Calculations on dipotassium trisulfide (K$_2$S$_3$) (Cmc2$_1$) with GLLB-SC yield a hole eff. mass (directional harmonic avg.) of 2.844 m₀. With PBE+U, we obtain for RbFeW2O8 (P-3m1) a largest on-site spin moment of 4.370 μ_B. With r2SCAN+D3(BJ), we obtain for In5AlP6 (Cm) a hole eff. mass (directional harmonic avg.) of 0.228 m₀. Calculations on hcp cobalt metal (P6$_3$/mmc) with WC (remark: doubtful) yield a mean magnitude of the group velocity on the Fermi surface of 3.476 10⁵ m/s. Calculations on ZrAl$_2$SrO$_6$ (Imm2) (+1.6% biaxial strain in the (001) plane) with MACE-MPA-0 (machine-learned potential) yield a strain energy of 5.125 meV per atom and an avg. in-plane stress (+ = tension) of 4.686 GPa. Calculations on Al$_4$Cu$_3$Ti$_7$ (P4mm) (-1% biaxial strain in the (001) plane) with DFT (PBE) yield a N(E) within ~0.4 eV of E$_F$ of 0.968 states/eV per atom, a spin polarisation of the electronic states near the Fermi level of 0.74 %, a strain energy of 1.401 meV per atom and an avg. in-plane stress (+ = tension) of -1.380 GPa. Calculations on SrCa2F6 (I4/mmm) with PET-OMAD-S (machine-learned potential) yield a cell volume per atom of 14 Å3/atom. With PET-OMat-S (machine-learned potential), we obtain for Ti$_3$VSi$_4$ (Pmmm) a bulk modulus B$_0$ of 140 GPa. Calculations on Pt$_3$TeSe$_5$ (P3m1) with TPSS yield a computed E$_g$ of 0.0 eV. Calculations on Mo$_2$WTa$_2$C$_5$ (P3m1) with vdW-DF-C09 (remark: doubtful: it includes the strain energy of another functional's geometry) yield a formation energy from the elements of -0.3 eV atom⁻¹. With r2SCAN+rVV10, we obtain for GaAlNSb (R3m) (remark: doubtful) a mean magnitude of the group velocity on the Fermi surface of 11.86 10⁵ m/s. Calculations on Ge$_2$SiN$_4$ (Cc) (+1.5% biaxial strain in the (001) plane) with DFT (PBEsol) yield a length of lattice vector a of 6.829 Å, a unit-cell edge length b of 9.590 Å, a lattice constant c of 5.780 Å, a mass density of 4.980 g/cm³, an avg. NN distance r$_{NN}$ of 1.790 Å and a shortest N–X distance (X in the first shell) of 1.756 Å. Calculations on AlSnCoRu (P4mm) (-1% biaxial strain in the (001) plane) with DFT (r2SCAN) yield a computed E$_g$ of 0.0 eV. With DFT (PBEsol), we obtain for InGaTe3 (P63/mmc) (remark: without LO-TO splitting) an ω$_{max}$(Γ) of 210 cm-1. With DFT (LDA), we obtain for Ge2Ga2Te5 (P-3m1) a N(E) within ~0.2 eV of E$_F$ of 0.383 states/eV per atom, an elastic modulus C$_{11}$ of 61.09 GPa, an elastic modulus C$_{12}$ of 51.21 GPa, an elastic modulus C$_{13}$ of 29.81 GPa, an elastic modulus C$_{33}$ of 47.91 GPa and an elastic modulus C$_{44}$ of -1.73 GPa. With DFT (r2SCAN), we obtain for ZnNiTi$_2$ (P4/mmm) a N(E) within ~0.2 eV of E$_F$ of 1.159 states/eV per atom and a mean magnitude of the group velocity on the Fermi surface of 2.204 10⁵ m/s. With DFT (PBEsol), we obtain for Zn5S3Se2 (R3m) a cell volume per atom of 20 Å3/atom. With DFT (PBEsol), we obtain for strontium titanium trioxide (SrTiO$_3$) (P4mm) (at 10 GPa) a wavenumber of the lowest-lying optical phonon at the Brillouin zone centre (negative if imaginary) of 109.7 cm-1, a direction-averaged optical dielectric constant of 6.304, a long-wavelength index of refraction (isotropic average) of 2.511 and a refractive index difference n$_e$ − n$_o$ of 0.000. Experimentally, SrTiO3 (Pm-3m) at ambient pressure has an electronic permittivity of 5.8 (powder, infrared reflectivity fit) and a refractive index of 2.49 (average index, visible). Experimentally, SrTiO3 (phase not stated) at ambient pressure has a size of the birefringence of 0.001 (single crystal, 99% 18O-substituted, ferroelectric, approximate low-temperature maximum, zero field, rotating analyzer). With GFN1-xTB (tight binding), we obtain for In4AsN3 (P-43m) a wavenumber of the lowest-lying optical phonon at the Brillouin zone centre (negative if imaginary) of 47.55 cm-1. With PET-OMat-S (machine-learned potential), we obtain for Pt$_2$MoSi$_3$ (Pmc2$_1$) (-2.25% uniaxial strain along [001], other dimensions held) a strain energy of 7.436 meV per atom and a uniaxial stress σ (positive in tension) of -7.337 GPa. Calculations on Ag$_6$STeBr$_2$ (C2) with DFT (PBE) yield a cell volume per atom of 25 Å3/atom. With hybrid DFT (HSE06), we obtain for an isolated sheet of In$_3$SbTe$_6$ a computed E$_g$ of 0.6 eV. Calculations on an isolated sheet of GeBiInSe$_4$ with DFT (PBE) (remark: doubtful) yield an electron affinity (EA) of 5.4 eV. Calculations on Zr$_2$CO (P4/mmm) with DFT (LDA) yield a N(E) within ~0.2 eV of E$_F$ of 0.360 states/eV per atom and a mean magnitude of the group velocity on the Fermi surface of 7.482 10⁵ m/s.